{"compound": "KGeON", "space_group": "Pca2₁", "method": "DFT-HSE06", "calculated least direct gap [eV]": 4.47, "calculated band gap with spin-orbit coupling [eV]": 4.47}
{"compound": "CsPdBi", "space_group": "P21/m", "method": "r2SCAN+rVV10", "net moment [μB per atom]": 0.00}
{"compound": "Np", "space_group": "Pnma", "lab value": "shear modulus 82 GPa (polycrystal, 298 K, From ultrasonic shear speed), Young's modulus 200 GPa (polycrystal, 298 K, From ultrasonic longitudinal and shear speeds)", "method": "DFT-r2SCAN", "shear modulus [GPa]": 108, "Young's modulus [GPa]": 265}
{"compound": "Nd₂Cu₂Hg", "space_group": "Cmmm", "method": "r2SCAN, for the best-conducting or the mean polarisation", "energy of the lowest plasmon for the best-conducting or the mean polarisation [eV]": 12.32}
{"compound": "Ti₃NbO₈", "space_group": "P2/m", "system": "(1 0 1̄) surface", "method": "r2SCAN+rVV10", "surface energy [J/m²]": 1.10}
{"compound": "zircon-type CaCrO₄", "method": "G₀W₀@r2SCAN", "calculated least direct gap by G0W0 with spin-orbit coupling [eV]": 4.94, "calculated excess of the least direct gap over the band gap by G0W0 with spin-orbit coupling [eV]": 0.00}
{"compound": "Y₆IrS₅", "space_group": "C2/m", "system": "(1 0 1̄) surface", "method": "DFT-r2SCAN", "work function [eV]": 2.85}
{"compound": "Na₂GeO₃", "space_group": "Cmc2₁", "method": "DFT-r2SCAN", "lattice thermal conductivity along a at 300 K by the Boltzmann equation in r2SCAN [W/(m K)]": 4.31, "lattice thermal conductivity along b at 300 K by the Boltzmann equation in r2SCAN [W/(m K)]": 4.51, "lattice thermal conductivity along c at 300 K by the Boltzmann equation in r2SCAN [W/(m K)]": 6.16, "free path beyond which half of the heat is carried at 300 K by the Boltzmann equation in r2SCAN [nm]": 24.6, "mean lattice thermal conductivity with one isotope of each element at 300 K by the Boltzmann equation in r2SCAN [W/(m K)]": 5.02, "share of the heat-carrying phonons' scattering that is by four-phonon collisions at 300 K by the Boltzmann equation in r2SCAN [%]": 10.0}
{"compound": "Y₄Zr₃O₁₂", "space_group": "P1", "system": "temperature: 300", "method": "DFT-r2SCAN", "lattice thermal conductivity along c at 300 K by the Boltzmann equation in r2SCAN [W/(m K)]": 2.96}
{"compound": "CuCdSeI", "space_group": "Pna2₁", "method": "r2SCAN+rVV10", "energy of formation [eV per atom]": -0.42}
{"compound": "Rb₂HgSnTe₄", "space_group": "I4̄2m", "method": "r2SCAN's bands fitted to HSE06's (with spin-orbit coupling)", "band gap of the bands used, in HSE06 with spin-orbit coupling [eV]": 1.00}
{"compound": "ScNiIrSi₃", "space_group": "I4/mmm", "method": "DFT-r2SCAN", "density [g/cm³]": 6.82, "energy above competing phases [meV/atom]": 117, "cohesive energy [eV/atom]": 5.67, "states at Fermi level [per eV per atom]": 0.46}
{"compound": "Ti8ON3", "space_group": "C2/m", "method": "anisotropic Eliashberg theory in r2SCAN", "superconducting temperature by anisotropic Eliashberg theory in r2SCAN, with any correction for spin-orbit coupling [K]": 9.2}
{"compound": "ordered BeSiAs₁.₅P₀.₅", "space_group": "C2", "method": "PBEsol, with the gap widened to HSE06's", "electronic permittivity with the gap widened to HSE06's": 9.3, "static permittivity with the gap widened to HSE06's": 10.3}
{"compound": "Cr₃SiB₄", "space_group": "Pmmm", "method": "DFT-r2SCAN", "net moment [μB per atom]": 0.00}
{"compound": "SrTa6O16", "space_group": "Cm", "method": "r2SCANh", "calculated band gap [eV]": 3.79}